Computed values

Se (C2221), ε_[010] = -1%, uniaxial / HSE06+D3(BJ) / computed minimum direct band gap 2.063 eV / hole effective mass (harmonic mean over directions) 0.825 m_0; vs experiment: unstrained Se (P3221): smallest direct gap 1.95 eV (at an unstated temperature); unstrained Se (trigonal, P3121): hole mass 1.4 m_e (density-of-states)